Calculated properties

formula  symmetry  system  experimental value  theory  remark  result
CaMg₂NiSe₄  Fmmm  -  -  DFT-r2SCAN  -  magnetic moment per atom 0.00 Bohr magnetons per atom
BiSbSe3  -  sheet  -  DFT-PBEsol  -  avg. NN distance rNN 2.806 Å; thickness between the outermost atoms 6.929 Å; cell parameter a 4.052 Å; b lattice parameter 7.040 Å; average distance from the Se site to the atoms in its nearest-neighbour shell 2.916 Å
Ru3CoPtNi  P4mm  -  -  DFT-PBEsol  -  formation energy from the elements 0.15 eV atom⁻¹
In₃Al₂P₅  R3m  -3% biaxial strain in the (11-20) plane, other dimensions held  In3Al2P5 (alloy, P63mc): band gap = 2.23 eV (nanostructure, 300 K, photoluminescence)  DFT-HSE06  -  computed band gap 1.53 eV
GaAlPSb  Pmc2₁  -  -  SG4  -  lowest zone-center optical phonon frequency (negative if imaginary) 46.11 cm⁻¹
C14H30Cl2N4O8  P1  at 4 GPa  -  DFT (LDA)  -  computed band gap 4.27 eV
Zn₃CdIr₄Rh₄Al₄  P-43m  -  -  DFT-PBEsol  -  volume 13.6 Å³ per atom
CaTiPb2O6  F-43m  -  -  DFT-HSE06  -  formation energy from the elements -1.96 eV atom⁻¹
Ba₂Cu₂PAs  P-6m2  -  -  SCAN+rVV10  -  N(E) within ~0.2 eV of EF 0.104 states/eV per atom
Sr₂YBiO₂Te₃  Cm  -  -  SevenNet-l3i5 (machine-learned potential)  -  formation energy from the elements -1.79 eV atom⁻¹
FePt₆Ni  P4/mmm  +2% biaxial strain in the (001) plane  -  DFT-PBEsol  -  N(E) within ~0.2 eV of EF 1.163 states/eV per atom; spin polarization near the Fermi level -24.05 %; largest atomic spin magnetic moment 3.160 μB; elastic strain energy 10.20 meV/atom; direction-averaged in-plane stress σip (positive for tension) 5.623 GPa
CrPt₅  P4/mmm  +0.5% biaxial strain in the (001) plane  -  DFT (LDA)  -  magnetic moment per atom 0.00 Bohr magnetons per atom
tetragonal TiRh  -  +2% biaxial strain in the (001) plane  -  DFT-PBEsol  doubtful  elastic strain energy 6.175 meV/atom
K3AsP2  C2/c  +0.8% uniaxial strain along [100]  -  optPBE-vdW  -  electron effective mass 1.67 m_e
calcium acetylide (CaC₂)  I4/mmm  -2.4% biaxial strain in the (110) plane  -  WC  -  computed Eg (direct) 2.071 eV
Nb₅Ir  Cmmm  -  -  MACE-MPA-0 (machine-learned potential)  -  polycrystalline shear modulus in the Voigt-Reuss-Hill approximation 60.69 GPa; Hill-averaged Young's modulus 167.0 GPa; polycrystalline Poisson's ratio ν (Hill average) 0.376; vL (polycrystal) 5.409 km/s; transverse elastic wave velocity in the polycrystal 2.413 km/s; Debye temperature ΘD from the average sound velocity 312.6 K